## Fe<sub>2</sub>Co<sub>3</sub>Pt<sub>3</sub> intermetallic in P-4m2
LAK results
remark: doubtful: it includes the strain energy of another functional's geometry
E<sub>form</sub>: -0.23 eV atom⁻¹

## palladium iridium silicide PdIrSi<sub>2</sub> in Pmm2
PBEsol results
atomic volume: 13.7 A^3/atom

## K<sub>4</sub>SbTaO<sub>6</sub> in P3
SevenNet-l3i5+D3(BJ) (machine-learned potential) results
remark: without LO-TO splitting
highest Γ-point phonon frequency: 786 cm⁻¹

## lithium cobalt manganese oxide LiCoMn<sub>2</sub>O<sub>6</sub> in C2/m
PBE+U results
magnetic moment per atom: 0.00 Bohr magnetons per atom

## Sr<sub>2</sub>CuAsO<sub>6</sub> in Fm-3m
PBEsol results
remark: without LO-TO splitting
highest Γ-point phonon frequency: 663 cm⁻¹

## hafnium platinum silicide HfPtSi in F-43m
PBE results
E<sub>form</sub>: -1.02 eV atom⁻¹

## tin cadmium oxide Sn<sub>5</sub>CdO<sub>6</sub> in P4mm
LDA results
E<sub>form</sub>: -1.26 eV atom⁻¹

## ordered InSe<sub>0.5</sub>S<sub>0.5</sub>, ultrathin sheet
r²SCAN results
remark: doubtful
electron affinity (EA): 4.26 eV

## Na2ZnBr4 in Pnma, -2.25% biaxial strain in the (001) plane
PBEsol results
E<sub>strained</sub> − E<sub>unstrained</sub>: 2.342 meV/atom
mean in-plane stress σ<sub>∥</sub> (positive = tensile): -0.518 GPa

## CoSb<sub>6</sub>Te<sub>2</sub> in P-62m, at p = 3 GPa
MACE-MPA-0 (machine-learned potential) results
atomic volume: 25.5 A^3/atom

## ScTi3O4 in Cmmm
MACE-MPA-0 (machine-learned potential) results
G<sub>H</sub>: 66.12 GPa
Young's modulus E in the Hill approximation: 179.9 GPa

## cadmium zinc fluoride Cd<sub>2</sub>ZnF<sub>6</sub> in Immm, at p = 6 GPa
LDA results
atomic volume: 11.3 A^3/atom

## ordered Sr<sub>0.5</sub>Ca<sub>0.5</sub>RuO<sub>3</sub> in I-42m
PBEsol results
E<sub>form</sub>: -1.90 eV atom⁻¹

## HfWV2O8 in P2
PBE results
E<sub>form</sub>: -2.46 eV atom⁻¹

## ordered In<sub>0.4</sub>Al<sub>0.6</sub>P<sub>0.8</sub>As<sub>0.2</sub> in R3m
revTPSS results
directional harmonic mean hole mass ⟨1/m<sub>h</sub>*⟩⁻¹: 0.273 mₑ

## Ba2ZrMnO6 in P4/mmm
PBE results
largest local magnetic moment (spin contribution): 2.817 μ_B

## PtOS in P4/nmm
LDA results
average DOS within approximately ±0.2 eV of the Fermi level: 0.559 states/eV per atom

## cadmium tin oxide CdSnO<sub>2</sub> in I4mm, lattice parameters set to MgSnO<sub>2</sub> values
PBE+D3(BJ) results
remark: without LO-TO splitting
highest Γ-point phonon frequency: 548 cm⁻¹

## ordered CdSe<sub>0.4</sub>Te<sub>0.6</sub> in R3m
PBEsol results
remark: doubtful: it includes the strain energy of another functional's geometry
E<sub>form</sub>: -0.41 eV atom⁻¹

## zirconium vanadium nitride ZrVN<sub>2</sub> in P4/mmm
r²SCAN results
remark: doubtful
spin polarization P close to the Fermi level: 52.03 %
largest local magnetic moment (spin contribution): 1.743 μ_B

## ordered Hf<sub>0.5</sub>Zr<sub>0.5</sub>N in Fdd2
LDA results
average DOS within approximately ±0.4 eV of the Fermi level: 0.255 states/eV per atom

## ordered Ta<sub>0.5</sub>Nb<sub>0.5</sub>As<sub>0.5</sub>P<sub>0.5</sub> in Pc
PBE results
atomic volume: 16.8 A^3/atom

## TiO<sub>2</sub>-II in Pbcn, +1.6% strain applied along the [001] axis
PBEsol results
unit-cell parameter a: 4.511 Å
b-axis lattice constant: 5.478 Å
lattice parameter c: 4.964 Å
ρ<sub>calc</sub>: 4.325 g/cc
average distance from each atom to its closest neighbor: 1.876 Å
minimum first-shell coordination distance d<sub>min</sub> of O: 1.876 Å
experimental value: TiO2 (Pbcn): a = 4.531, b = 5.501, c = 4.906 Å (powder, on the paper's own axes); unstrained TiO2 (TiO2 II (α-PbO2 type), Pbcn): density 4.329 g/cm³

## monoclinic HfO<sub>2</sub>, under biaxial strain of +1.5% in the (001) plane, other dimensions fixed
r²SCAN results
calculated smallest direct gap: 4.566 eV
experimental value: unstrained HfO2 (monoclinic, P21/c): smallest direct gap 5.61 eV (powder, 300 K, diffuse reflectance)

## NbNi<sub>3</sub> intermetallic in Pmmn, (010) plane strained biaxially by -1.2%
r²SCAN results
atomic volume: 11.9 A^3/atom
experimental value: unstrained NbNi3 (Pmmn): volume 12.44 Å³/atom (diffraction)

## CuBiSe2 in Pmmn
PBE+D3(BJ) results
largest Bi–ligand distance in the first coordination shell: 3.039 Å

## HfF<sub>2</sub>I<sub>2</sub> in Cmmm, at p = 1 GPa
vdW-DF-C09 results
atomic volume: 29.6 A^3/atom

## CaTiCd4Sb4 in P2/m, -2.4% uniaxial strain along [010]
PBEsol results
unit-cell parameter a: 7.266 Å
b-axis lattice constant: 4.606 Å
lattice parameter c: 7.719 Å
ρ<sub>calc</sub>: 6.587 g/cc
average distance from each atom to its closest neighbor: 2.883 Å
minimum first-shell coordination distance d<sub>min</sub> of Ca: 3.155 Å

## TiSiO<sub>4</sub> in P-3m1, at p = 6 GPa
LDA results
directional harmonic mean hole mass ⟨1/m<sub>h</sub>*⟩⁻¹: 1.043 mₑ

## Al<sub>6</sub>N<sub>5</sub>As in R32
r²SCAN+rVV10 results
CBM effective mass: 0.18 mₑ

## Hg<sub>2</sub>Cd<sub>4</sub>Se<sub>5</sub>Te in P3m1
Stillinger-Weber (force field) results
bulk elastic modulus: 50 GPa

## Sn2SSe in R-3m, R-3m order with 12% unlike pairs
PBEsol results
unit-cell parameter a: 4.135 Å
lattice parameter c: 80.92 Å
ρ<sub>calc</sub>: 5.795 g/cc
average distance from each atom to its closest neighbor: 2.918 Å